Computed values

| Compound | Space group | Case | Theory | Remark | Result | lab value |
|---|---|---|---|---|---|---|
| sillimanite (Al2SiO5) | - | +2% uniaxial strain along [001] | rigid-ion Morse (force field) | - | volume 10.1 Å³ per atom | unstrained Al2SiO5 (Pnma): volume = 10.35 Å³/atom (diffraction) |
| CsAu3Se2 | P-3m1 | -0.75% biaxial strain in the (10-10) plane | MACE-MPA-0+D3(BJ) (machine-learned potential) | - | lowest zone-centre optic mode frequency (negative when imaginary) 34.31 cm-1 | - |
| geikielite (MgTiO3) | R-3, no. 148 | - | r2SCAN | - | lowest zone-centre optic mode frequency (negative when imaginary) 227.1 cm-1 | - |
| Cs2InCuO2 | C2/m, no. 12 | - | r2SCAN | - | volume 30.9 Å³ per atom | - |
| EuSrO2 | Pm | - | HSE06 | - | maximum local spin moment 6.768 μ_B | - |
| WMoS2Se2 | P-6m2, no. 187 | +0.5% biaxial strain in the (0001) plane | PBE+D3(BJ) | doubtful | one-third of the trace of the high-frequency dielectric tensor 13.09 | - |
| In2NP | R3m, no. 160 | - | PBEsol | - | volume 20.2 Å³ per atom | - |
| Y2O3 | R-3c | +1.5% biaxial strain in the (0001) plane | PBEsol | - | volume 14.5 Å³ per atom | unstrained Y2O3 (Ia-3): volume = 14.89 Å³/atom (diffraction) |